Simulation summary

- PtCuAl in Imma, #74, at 5 GPa: DFT (r2SCAN) lattice parameter a 4.675 Å, unit-cell parameter b 5.138 Å, c-axis lattice parameter 6.517 Å, density 12.12 g/cm³, avg. NN distance r_NN 2.473 Å, shortest Pt–neighbor distance in the first coordination shell 2.700 Å
- Mn₆GaGe in P4/mmm, #123: DFT (r2SCAN) lattice parameter a 3.792 Å, c-axis lattice parameter 7.411 Å, density 7.353 g/cm³, avg. NN distance r_NN 2.649 Å, shortest Ge–neighbor distance in the first coordination shell 2.646 Å, longest Ge–X distance (X = first-shell neighbor) 2.682 Å
- Cu₂CdSnSe₄ in Pmm2, #25: DFT (r2SCAN) lattice parameter a 4.165 Å, unit-cell parameter b 8.271 Å, c-axis lattice parameter 5.740 Å, density 5.660 g/cm³, avg. NN distance r_NN 2.454 Å, shortest Se–neighbor distance in the first coordination shell 2.392 Å [experiment: Cu2CdSnSe4 (tetragonal, I-42m): density = 5.77 g/cm³ (calculated from lattice parameters, X-ray)]
- ordered W₀.₅Mo₀.₅Ge₀.₅Si₁.₅ in P4mm, #99, +1.5% biaxial strain in the (001) plane: DFT (r2SCAN) lattice parameter a 3.284 Å, c-axis lattice parameter 7.874 Å, density 8.538 g/cm³, avg. NN distance r_NN 2.581 Å, shortest Ge–neighbor distance in the first coordination shell 2.603 Å, longest Ge–X distance (X = first-shell neighbor) 2.718 Å
- NbVO5 in P4/nmm, +1% uniaxial strain along [001]: DFT (r2SCAN) lattice parameter a 6.760 Å, c-axis lattice parameter 4.129 Å, density 3.940 g/cm³, avg. NN distance r_NN 1.726 Å, shortest V–neighbor distance in the first coordination shell 1.709 Å, longest V–X distance (X = first-shell neighbor) 1.709 Å
- GeSi₄C in Imm2, #44, +2.4% uniaxial strain along [010]: DFT (r2SCAN) lattice parameter a 3.630 Å, unit-cell parameter b 11.16 Å, c-axis lattice parameter 5.087 Å, density 3.176 g/cm³, avg. NN distance r_NN 2.081 Å, shortest Si–neighbor distance in the first coordination shell 1.908 Å
- CdAg₃ in P6₃/mmc, #194, -1.5% biaxial strain in the (0001) plane: DFT (r2SCAN) lattice parameter a 5.773 Å, c-axis lattice parameter 4.919 Å, density 10.20 g/cm³, avg. NN distance r_NN 2.871 Å, shortest Ag–neighbor distance in the first coordination shell 2.866 Å, longest Ag–X distance (X = first-shell neighbor) 2.977 Å
- AgHF₂ in P6₃/mmc, #194, +0.8% biaxial strain in the (0001) plane: hybrid DFT (HSE06) lattice parameter a 3.847 Å, c-axis lattice parameter 9.233 Å, density 4.121 g/cm³, avg. NN distance r_NN 1.477 Å, shortest F–neighbor distance in the first coordination shell 1.131 Å, longest F–X distance (X = first-shell neighbor) 1.131 Å
- Ru₇Al₃ in C2/m, #12, at 2 GPa: DFT (r2SCAN) lattice parameter a 12.50 Å, unit-cell parameter b 4.307 Å, c-axis lattice parameter 5.183 Å, density 9.688 g/cm³, avg. NN distance r_NN 2.546 Å, shortest Ru–neighbor distance in the first coordination shell 2.523 Å
- C₄H₈I₄Sn in P4̄2₁c, #114, at 1.5 GPa: r2SCAN+D3(BJ) lattice parameter a 9.005 Å, c-axis lattice parameter 7.080 Å, density 3.947 g/cm³, avg. NN distance r_NN 1.397 Å, shortest H–neighbor distance in the first coordination shell 1.085 Å, longest H–X distance (X = first-shell neighbor) 1.085 Å [experiment: C4H8I4Sn (P-421c) at ambient pressure: a = 9.402, c = 7.405 Å (298 K, diffraction)]
- ZrNbCAs in P3̄m1, #164, P-3m1 order with 10% unlike pairs: DFT (r2SCAN) lattice parameter a 3.396 Å, c-axis lattice parameter 12.28 Å, density 7.340 g/cm³, avg. NN distance r_NN 2.387 Å
- ordered Mg₀.₇₅Zn₀.₁₂₅Cd₀.₁₂₅Pt in Cmmm, #65: DFT (r2SCAN) lattice parameter a 5.909 Å, unit-cell parameter b 14.23 Å, c-axis lattice parameter 5.899 Å, density 12.62 g/cm³, avg. NN distance r_NN 2.726 Å
- C₂H₄S₂ in Pna2₁, #33, at 1.5 GPa: HSE06+D3 lattice parameter a 11.85 Å, unit-cell parameter b 3.845 Å, c-axis lattice parameter 8.759 Å, density 1.534 g/cm³, avg. NN distance r_NN 1.273 Å, shortest S–neighbor distance in the first coordination shell 1.352 Å
- CuInSn2O6 in R3, -2% uniaxial strain along [11-20]: DFT (r2SCAN) lattice parameter a 5.412 Å, c-axis lattice parameter 14.83 Å, density 6.876 g/cm³, avg. NN distance r_NN 2.038 Å, shortest In–neighbor distance in the first coordination shell 2.128 Å, longest In–X distance (X = first-shell neighbor) 2.288 Å
- La₂CoSiGe in Cm, #8, -1.6% uniaxial strain along [100]: DFT (r2SCAN) lattice parameter a 10.98 Å, unit-cell parameter b 4.216 Å, c-axis lattice parameter 10.96 Å, density 6.425 g/cm³, avg. NN distance r_NN 2.623 Å, shortest Ge–neighbor distance in the first coordination shell 2.471 Å
- rock-salt HfN in Fm3̄m, #225, +1.2% uniaxial strain along [111]: DFT (r2SCAN) lattice parameter a 4.533 Å, density 13.73 g/cm³, avg. NN distance r_NN 2.266 Å, shortest Hf–neighbor distance in the first coordination shell 2.266 Å, longest Hf–X distance (X = first-shell neighbor) 2.266 Å, average Poisson strain -0.359 % [experiment: unstrained HfN (NaCl type, Fm-3m): a = 4.5 Å, density = 13.8 g/cm³ (X-ray density)]
- C8H7SbO2 in P21: r2SCAN+D3(BJ) lattice parameter a 4.469 Å, unit-cell parameter b 7.775 Å, c-axis lattice parameter 12.18 Å, density 2.016 g/cm³, avg. NN distance r_NN 1.209 Å, conventional unit-cell parameter β 91.09 degrees
- C₄Br₂F₆Te in C2/c, #15: HSE06+D3 lattice parameter a 9.507 Å, unit-cell parameter b 11.92 Å, c-axis lattice parameter 9.230 Å, density 2.977 g/cm³, avg. NN distance r_NN 1.586 Å, conventional unit-cell parameter β 106.5 degrees
- ordered Mg₀.₅Zn₀.₅Rh₂Ga in P4/mmm, #123, P4/mmm order with 67% unlike pairs: DFT (r2SCAN) lattice parameter a 4.256 Å, c-axis lattice parameter 6.025 Å, density 9.752 g/cm³, avg. NN distance r_NN 2.598 Å
- 6H-ZnS, +3% uniaxial strain along [11-20]: hybrid DFT (HSE06) lattice parameter a 3.826 Å, c-axis lattice parameter 18.69 Å, density 4.017 g/cm³, avg. NN distance r_NN 2.348 Å, shortest S–neighbor distance in the first coordination shell 2.348 Å, longest S–X distance (X = first-shell neighbor) 2.366 Å [experiment: unstrained ZnS (6H, P63mc): a = 3.82, c = 18.72 Å, density = 4.099 g/cm³]
- InSiTe₃ in P3̄1m, #162: HSE06+D3 lattice parameter a 7.050 Å, c-axis lattice parameter 7.293 Å, density 5.561 g/cm³, avg. NN distance r_NN 2.561 Å, shortest Te–neighbor distance in the first coordination shell 2.501 Å, longest Te–X distance (X = first-shell neighbor) 2.501 Å
- Cu₂Co₃ in Fmmm, #69, at 5 GPa: DFT (PBEsol) lattice parameter a 2.596 Å, unit-cell parameter b 4.017 Å, c-axis lattice parameter 20.35 Å, density 9.510 g/cm³, avg. NN distance r_NN 2.375 Å, avg. NN distance at the Cu site (10 neighbors) 2.455 Å
- 2H-CuGaO₂ in P6₃/mmc, #194, -1% uniaxial strain along [0001]: DFT (PBEsol) lattice parameter a 2.984 Å, c-axis lattice parameter 11.32 Å, density 6.291 g/cm³, avg. NN distance r_NN 1.871 Å, shortest O–neighbor distance in the first coordination shell 1.832 Å, longest O–X distance (X = first-shell neighbor) 1.990 Å [experiment: unstrained CuGaO2 (R-3m): density = 6.034 g/cm³ (X-ray)]
- SnSiS2Se2 in C2/m: r2SCAN+D3(BJ) lattice parameter a 13.60 Å, unit-cell parameter b 3.539 Å, c-axis lattice parameter 6.218 Å, density 4.506 g/cm³, avg. NN distance r_NN 2.448 Å, conventional unit-cell parameter β 114.7 degrees
- CaPdAuGa₂ in I4̄m2, #119, at 2.5 GPa: DFT (r2SCAN) (remark: doubtful) lattice parameter a 4.343 Å, c-axis lattice parameter 10.12 Å
- β-InSe in P63/mmc: HSE06+D3 lattice parameter a 4.026 Å, c-axis lattice parameter 17.24 Å, density 5.319 g/cm³, avg. NN distance r_NN 2.639 Å, shortest Se–neighbor distance in the first coordination shell 2.639 Å, longest Se–X distance (X = first-shell neighbor) 2.639 Å [experiment: a = 4, c = 16.62 Å (β, exfoliated flakes, X-ray diffraction), density = 5.55 g/cm³ (hexagonal)]
- CsSrBi in P4/nmm, #129, at 3 GPa: hybrid DFT (HSE06) lattice parameter a 5.498 Å, c-axis lattice parameter 8.655 Å, density 5.452 g/cm³, avg. NN distance r_NN 3.420 Å, shortest Bi–neighbor distance in the first coordination shell 3.300 Å, longest Bi–X distance (X = first-shell neighbor) 3.300 Å
- ordered PbSnS₁.₅Te₀.₅ in Pmm2, #25, -3.6% uniaxial strain along [100]: DFT (r2SCAN) lattice parameter a 4.098 Å, unit-cell parameter b 6.077 Å, c-axis lattice parameter 8.953 Å, density 6.522 g/cm³, avg. NN distance r_NN 2.845 Å, shortest Sn–neighbor distance in the first coordination shell 2.732 Å
- tetragonal CaTiO3 in I4/mcm, +0.75% uniaxial strain along [110]: hybrid DFT (HSE06) lattice parameter a 5.375 Å, c-axis lattice parameter 7.730 Å, density 4.044 g/cm³, avg. NN distance r_NN 2.038 Å, shortest Ca–neighbor distance in the first coordination shell 2.433 Å, longest Ca–X distance (X = first-shell neighbor) 2.687 Å [experiment: unstrained CaTiO3 (perovskite, Pnma): density = 4020 kg/m³; unstrained CaTiO3 (tetragonal I4/mcm): a = 5.498, c = 7.783 Å (high-temperature phase, above 1498 K transition)]
- MnPdS2 in R-3m: DFT (PBEsol) lattice parameter a 3.108 Å, c-axis lattice parameter 21.77 Å, density 6.167 g/cm³, avg. NN distance r_NN 2.258 Å
- Mg₅ZnSe₃Te₃ in P3m1, #156, +1.5% biaxial strain in the (11-20) plane: hybrid DFT (HSE06) lattice parameter a 4.389 Å, c-axis lattice parameter 21.59 Å, density 3.772 g/cm³, avg. NN distance r_NN 2.617 Å, shortest Zn–neighbor distance in the first coordination shell 2.491 Å, longest Zn–X distance (X = first-shell neighbor) 2.694 Å
- InGaZnO4 in R3m, +1.5% biaxial strain in the (11-20) plane: DFT (r2SCAN) lattice parameter a 3.344 Å, c-axis lattice parameter 26.19 Å, density 6.258 g/cm³, avg. NN distance r_NN 1.997 Å, shortest In–neighbor distance in the first coordination shell 2.193 Å, longest In–X distance (X = first-shell neighbor) 2.220 Å [experiment: InGaZnO4 (amorphous): density = 5.9 g/cm³ (film, X-ray reflectivity)]